Calculated properties

When HgZnS2 (mercury zinc sulfide) (P3m1) is calculated with TPSS, the volume is 23.2 Å³ per atom.
We ran PET-OMat-S (machine-learned potential) on intermetallic CaBi2Pb (P4/mmm) and found that its volume is 31.2 Å³ per atom.
When SnSiGe2 (P3m1) (-3% [11-20] uniaxial strain) is calculated with GFN1-xTB (tight binding), the volume is 25.4 Å³ per atom.
When intermetallic Ag3Al (Pmmn) is calculated with DFT (LDA), the volume is 15.8 Å³ per atom.
When CuAu-ordered CuInSe2 (external pressure of 1 GPa) is calculated with PET-MAD-S 1.6 (machine-learned potential), the volume is 24.2 Å³ per atom. Experiment gives CuInSe2 (I-42d) at ambient pressure a volume of 24.26 Å³/atom (diffraction).
We ran SevenNet-l3i5 (machine-learned potential) on SnSi4C5 (P3m1) ((0001)-plane biaxial strain: -0.75%) and found that its volume is 11.5 Å³ per atom.
When Cu2CdSnTe2S2 (Fmm2) ((001)-plane biaxial strain: +2%) is calculated with SevenNet-l3i5 (machine-learned potential), the volume is 26.3 Å³ per atom.
We ran DFT-r2SCAN on Li2AuSn (F-43m) (-1.2% biaxial strain in the (111) plane) and found that its volume is 16.7 Å³ per atom. Experimentally, unstrained Li2AuSn (F-43m) has a volume of 16.68 Å³/atom (diffraction).
When ZrTiSi4 (zirconium titanium silicide) (Pmmn) is calculated with DFT-r2SCAN, the volume is 15.5 Å³ per atom.
We ran DFT-PBEsol on BaB2ZrO6 (R-3) ((0001)-plane biaxial strain: +2%) and found that its volume is 13.1 Å³ per atom. When unstrained BaB2ZrO6 (R3c) is measured, the volume is 13.07 Å³/atom (diffraction).
When intermetallic W4Ag (I4/m) is calculated with DFT-PBE, the volume is 16.5 Å³ per atom.
When IrPtGeSi (Pm) is calculated with MACE-MPA-0 (machine-learned potential), the volume is 15.6 Å³ per atom.
When intermetallic Pd3Fe (P4/mmm) is calculated with DFT-PBE (remark: not the ground state), the volume is 14.7 Å³ per atom.
When ilmenite-type ZnGeO3 (R-3) is calculated with PET-MAD-S 1.6 (machine-learned potential), the volume is 9.9 Å³ per atom.
When cubic PbVO3 (Pm-3m) is calculated with DFT-PBE, the volume is 11.8 Å³ per atom. When PbVO3 (P4mm) is measured, the volume is 13.53 Å³/atom (300 K, diffraction).
We ran DFT-r2SCAN on TiTaSi2 (R-3m) and found that its volume is 16.6 Å³ per atom.
When CaSnGe2 (P4/mmm) is calculated with DFT-r2SCAN, the volume is 22.3 Å³ per atom.
We ran DFT-PBE on intermetallic ZrCr4In8 (Fmm2) and found that its volume is 21.0 Å³ per atom.
When intermetallic ReRu4Ir3 (P3m1) ((11-20)-plane biaxial strain: -1%) is calculated with MACE-MPA-0 (machine-learned potential), the volume is 14.0 Å³ per atom.
We ran rev-vdW-DF2 on WMo3Te8 (tungsten molybdenum telluride) (Pmm2) (+2% [001] uniaxial strain) and found that its volume is 25.7 Å³ per atom.
We ran PET-MAD-S 1.6 (machine-learned potential) on intermetallic NbRh (Pmma) and found that its volume is 15.8 Å³ per atom. As measured, it has a volume of 15.25 Å³/atom (diffraction).
We ran GFN1-xTB (tight binding) on GaB3N2As2 (Cm) and found that its volume is 13.0 Å³ per atom.
When Sn2Ge5Si (I-42m) is calculated with GFN1-xTB (tight binding), the volume is 25.7 Å³ per atom.
When Ta3Al3C5 (tantalum aluminum carbide) (P63/mmc) (-0.5% [1-100] uniaxial strain) is calculated with DFT-PBEsol, the volume is 11.0 Å³ per atom.
We ran DFT-PBE on WMoO6 (P4mm) (at 3 GPa) and found that its volume is 14.1 Å³ per atom.
We ran DFT-PBEsol on Ba2H3NO6 (P-62m) (+2% [0001] uniaxial strain) and found that its volume is 13.0 Å³ per atom. In the lab, unstrained Ba2H3NO6 (P-62m) shows a volume of 13.09 Å³/atom (150 K, diffraction).
When Mg2STe (P63mc) is calculated with PBEsol+D3(BJ), the volume is 27.0 Å³ per atom.
When WO3 (Pbca) (-1% uniaxial strain along [001]) is calculated with DFT-PBE, the volume is 14.3 Å³ per atom. Experimentally, unstrained WO3 (P21/c) has a volume of 13.22 Å³/atom (diffraction).
When ScAlTa2O8 (scandium aluminum tantalum oxide) (Imm2) is calculated with SevenNet-0 (machine-learned potential), the volume is 11.4 Å³ per atom.
When InGaN2 (P3m1) (-1.5% uniaxial strain along [11-20]) is calculated with DFT-PBEsol, the volume is 13.3 Å³ per atom.
We ran GFN1-xTB (tight binding) on AlB3N3P (Pmm2) and found that its volume is 11.7 Å³ per atom.
When Hg3Te2S (P-3m1) is calculated with DFT-PBEsol, the volume is 24.9 Å³ per atom.